## tetragonal HfNi₂Si₂ (I4/mmm, no. 139), uniaxial strain ∥ [001]: -2%
r2SCAN results
resistivity ρ at 300 K: 12.3 μΩ cm

## cubic Nb₃Ru (Fm-3m, no. 225)
r2SCAN results
resistivity ρ at 300 K: 9.6 μΩ cm

## tetragonal NiRh₂ (I4/mmm, no. 139)
r2SCAN results
resistivity ρ at 300 K: 7.9 μΩ cm

## cubic Ti₃Zn (Pm-3n, no. 223)
r2SCAN results
resistivity ρ at 300 K: 56.8 μΩ cm

## orthorhombic ScRhPdCu (Pmmm, no. 47)
r2SCAN results
resistivity ρ at 300 K: 13.0 μΩ cm

## monoclinic Ta₂VCN₂ (Pm, no. 6)
PBEsol results
resistivity ρ at 300 K: 27.8 μΩ cm

## rock-salt tantalum carbide, +1.6% equibiaxial strain in (110)
PBEsol results
resistivity ρ at 300 K: 17.4 μΩ cm
measured: unstrained TaC (fcc, Fm-3m): resistivity 30 μΩ cm (pyrolytic deposit)

## GeAs (I4mm)
r2SCAN results
resistivity ρ at 300 K: 8.9 μΩ cm

## ZrNb5 (Cmmm)
PBEsol results
remark: doubtful
resistivity ρ at 300 K: 44.3 μΩ cm

## LaAuSi (Pmma)
PBEsol results
resistivity ρ at 300 K: 39.3 μΩ cm

## hcp rhodium (P6₃/mmc, no. 194), P = 12 GPa
r2SCAN results
resistivity ρ at 300 K: 7.6 μΩ cm
measured: Rh (Fm-3m) at ambient pressure: resistivity 4.3 μΩ cm (polycrystal, 273 K, handbook value)

## SrNiCuSi (P63mc)
PBEsol results
resistivity ρ at 300 K: 12.4 μΩ cm